Within r2SCAN, LiPt2Al4 [R-3m] is found to have a V/N of 15.2 Å³ per atom.

Within r2SCAN+rVV10, NaPd3TeCl [I4/mmm] is found to have a V/N of 21.4 Å³ per atom.

Within r2SCAN+rVV10, MgIn2SnP4 [I-4] is found to have a V/N of 25.1 Å³ per atom.

SrPb2Sb2 [P-3m1] was studied in HSE06, where its V/N equals 36.8 Å³ per atom.

NaMgAs [P4/nmm] was studied in r2SCAN, where its V/N equals 22.9 Å³ per atom. When it is measured, the volume is 23.26 Å³/atom (diffraction).

WO3 [P4/nmm] was studied in r2SCAN+D4, where its V/N equals 13.9 Å³ per atom. When it is measured, the volume is 13.83 Å³/atom (diffraction).

Y2PdAg2 [I4/mmm] was studied in r2SCAN, where its V/N equals 21.3 Å³ per atom.

Within r2SCAN, NaRaNiGe [Cmcm] is found to have a V/N of 33.5 Å³ per atom.

Within r2SCAN, Li6BeO4 [Fd-3m] is found to have a V/N of 8.0 Å³ per atom.

TlBC4N4 [I41/a] was studied in r2SCAN, where its V/N equals 17.8 Å³ per atom.

Within r2SCAN, RbSnF3 [R3c] is found to have a V/N of 21.4 Å³ per atom. In the lab, RbSnF3 (P21/c) shows a volume of 20.64 Å³/atom (296 K, diffraction).

LaC2 [Pa-3] was studied in r2SCAN, where its V/N equals 17.9 Å³ per atom. In experiments on LaC2 (I4/mmm), the volume is 16.95 Å³/atom (diffraction).